First-principles data

Task: estimate the DFT-HSE06 result for a neutral Pt-on-Cr antisite defect in CrPt<sub>3</sub> (I4/mmm, no. 139) (32-atom cell, Cr-rich) (remark: doubtful: it includes the strain energy of another functional's geometry).
Answer: energy of formation 1.56 eV

Q: What does r²SCAN+SOC give for the (100) La<sub>2</sub>Rh<sub>2</sub>In<sub>3</sub> surface (C2/m, no. 12) (14.1 Å film) (remark: doubtful: it includes the strain energy of another functional's geometry)?
A: The surface energy σ is 0.96 J/m2.

Task: estimate the DFT-r2SCAN result for Sc<sub>2</sub>Al (P6<sub>3</sub>/mmc, no. 194).
Answer: cell length a 4.892 angstrom and c-axis length 6.166 angstrom
As measured, it has a = 4.888, c = 6.166 Å (Ni2In type, powder, X-ray diffraction).

Task: estimate the r²SCAN+rVV10 result for a neutral Zr-on-Pb antisite in Tl2PbZrS4 (C2/c) (32-atom cell) (remark: doubtful: the moment doesn't fit the electron count, so bands are partly filled on this k-mesh).
Answer: net spin magnetic moment per cell 1.889 μB and maximum atom-resolved spin moment 0.554 μB

Q: What does vdW-DF3-opt2 give for a neutral Ge-on-Ti antisite (next to 4 Ge and 1 Si) in Ti2V2GeSi (P4mm) (24-atom cell)?
A: The density of states N(E) averaged over approximately E<sub>F</sub> ± 0.4 eV is 0.675 states/eV per atom.

Q: What does DFT-HSE06 give for Ge substituting for Al (site 2 of 3) in CoAl5 (P-3m1) (1 in 20) (remark: doubtful: it includes the strain energy of another functional's geometry)?
A: The substitution energy E<sub>sub</sub> is 0.58 eV.

Task: estimate the DFT-HSE06 result for InNbO<sub>4</sub> (P2/c, no. 13).
Answer: computed largest gap near E<sub>F</sub> 4.814 eV and computed energy of the lowest unoccupied state relative to the highest occupied state 4.814 eV

Task: estimate the DFT-HSE06 result for Zn<sub>2</sub>Sn<sub>2</sub>AsSb<sub>3</sub> (C2, no. 5).
Answer: computed energy gap 0.37 eV

Task: estimate the DFT-r2SCAN result for substitutional Cd on the Sn site in ilmenite ZnSnO<sub>3</sub> (25% Cd).
Answer: computed largest gap near E<sub>F</sub> 1.665 eV and computed energy of the lowest unoccupied state relative to the highest occupied state 0.211 eV
As measured, undoped ZnSnO3 (R-3) has a band gap of 3.7 eV (powder, optical absorption).

Task: estimate the DFT-HSE06 result for substitutional Sn on the Ga site (next to 1 Ga and 3 Te) in a sheet of Ga<sub>2</sub>TeS (1 in 18) (remark: doubtful).
Answer: EA 3.63 eV

Q: What does DFT-r2SCAN give for the neutral Ga vacancy (13-fold site) in BaRhPd<sub>2</sub>Ga<sub>4</sub> (R-3m, no. 166) (32-atom cell)?
A: The average outward breathing displacement of the defect's nearest neighbours is -0.034 angstrom and the maximum displacement of a host atom from its unrelaxed position is 0.126 angstrom.

Q: What does DFT-PBEsol give for Zn<sub>3</sub>As<sub>2</sub>O<sub>6</sub> (P2<sub>1</sub>/c, no. 14)?
A: The computed energy gap is 3.67 eV.

Task: estimate the r²SCAN+rVV10 result for a neutral O interstitial in LaPdAl11 (P-1) (26-atom cell, from the pure elements).
Answer: energy of formation -4.21 eV

Task: estimate the SevenNet-0 (machine-learned potential) result for Ta<sub>5</sub>MoIr<sub>6</sub> (Cm, no. 8) (close pair).
Answer: defect pairing energy (negative when pairing is favourable) 0.155 eV

Q: What does rVV10 give for Lu substituting for Hf in HfVS4 (P-3m1) (1 in 6)?
A: The substitution energy E<sub>sub</sub> is 0.57 eV.

Task: estimate the BLYP result for a neutral Al-on-Ni antisite defect (site 1 of 3) in CoNi<sub>3</sub>Cu<sub>2</sub>Al<sub>6</sub> (Amm2, no. 38) (24-atom cell).
Answer: density of states N(E) averaged over approximately E<sub>F</sub> ± 0.4 eV 0.312 states/eV per atom, spin polarisation in the vicinity of the Fermi level -1.48 %, net spin magnetic moment per cell 0.226 μB and maximum atom-resolved spin moment 0.122 μB

Q: What does DFT (LDA) give for Sr<sub>3</sub>Pd<sub>7</sub>Ag<sub>2</sub> (C2/m, no. 12)?
A: The density of states N(E) averaged over approximately E<sub>F</sub> ± 0.4 eV is 0.423 states/eV per atom.

Task: estimate the SevenNet-0 (machine-learned potential) result for substitutional Ba on the K site in KCdCO<sub>3</sub>F (P-6c2, no. 188) (1 in 6).
Answer: substitution energy E<sub>sub</sub> -2.67 eV

Task: estimate the DFT-HSE06 result for Ga<sub>3</sub>Al<sub>3</sub>As<sub>4</sub>Sb<sub>2</sub> (Pmm2, no. 25).
Answer: computed largest gap near E<sub>F</sub> 1.201 eV and computed energy of the lowest unoccupied state relative to the highest occupied state 1.201 eV

Q: What does r²SCAN+rVV10 give for the neutral O self-interstitial in CoPdO<sub>3</sub> (R-3, no. 148) (40-atom cell) (remark: doubtful: a missing or small moment may come from starting with too little spin, or none)?
A: The density of states N(E) averaged over approximately E<sub>F</sub> ± 0.4 eV is 0.624 states/eV per atom.

Task: estimate the r²SCAN+D3(BJ)-ATM result for the (0001) TiAl surface (R-3m, no. 166) (9.1 Å film).
Answer: WF 4.42 eV

Task: estimate the DFT-PBEsol result for the (001) V<sub>2</sub>Mo<sub>5</sub> surface (C2/m, no. 12) (13.6 Å film).
Answer: density of states N(E) averaged over approximately E<sub>F</sub> ± 0.2 eV 0.696 states/eV per atom

Task: estimate the AM05 result for substitutional Fe on the Rh site in RhAl<sub>3</sub> (P4<sub>2</sub>/mnm, no. 136) (1 in 8).
Answer: density of states N(E) averaged over approximately E<sub>F</sub> ± 0.4 eV 0.272 states/eV per atom

Task: estimate the DFT-r2SCAN result for substitutional Te on the Se site in Rh<sub>2</sub>AgSe<sub>4</sub> (I4<sub>1</sub>/amd, no. 141) (1 in 16).
Answer: substitution energy E<sub>sub</sub> 0.19 eV

Task: estimate the r²SCAN+rVV10 result for a neutral Ag vacancy (site 4 of 4) in Ag7Al (P-1) (24-atom cell).
Answer: density of states N(E) averaged over approximately E<sub>F</sub> ± 0.4 eV 0.270 states/eV per atom

Q: What does r²SCAN+D3(BJ) give for Se substituting for P (site 1 of 2) in In4P2AsSb (I-4) (1 in 10)?
A: The computed largest gap near E<sub>F</sub> is 0.393 eV and the computed energy of the lowest unoccupied state relative to the highest occupied state is 0.000 eV.

Q: What does AM05 give for Cs<sub>5</sub>AuBr<sub>4</sub> (I4/mmm, no. 139) (remark: doubtful: it includes the strain energy of another functional's geometry)?
A: The ΔH<sub>f</sub> is -1.68 eV atom⁻¹.

Q: What does DFT-PBEsol give for Fe<sub>2</sub>AgAl<sub>3</sub> (P4/mmm, no. 123) (remark: without LO-TO splitting)?
A: The highest-frequency Γ mode without LO–TO splitting is 345 cm⁻¹.

Q: What does DFT-HSE06 give for substitutional Cu on the Pt site (site 2 of 4) in Hf<sub>2</sub>Pt<sub>9</sub>Zn (P4/mmm, no. 123) (1 in 18)?
A: The substitution energy E<sub>sub</sub> is 0.77 eV.

Task: estimate the PET-OMat-S (machine-learned potential) result for Ti3Rh6Fe2Co (C2/m).
Answer: volume 13.7 Å^3/atom

Task: estimate the CHGNet 0.3.0 (machine-learned potential) result for Sr<sub>2</sub>Ag<sub>2</sub>NiO<sub>2</sub>Se<sub>2</sub> (I4/mmm, no. 139) (remark: without LO-TO splitting).
Answer: highest-frequency Γ mode without LO–TO splitting 491 cm⁻¹

Task: estimate the DFT-HSE06 result for the (010) MnPt<sub>3</sub>Cu surface (Cmcm, no. 63) (9.2 Å film) (remark: not the ground state).
Answer: computed energy gap 0.00 eV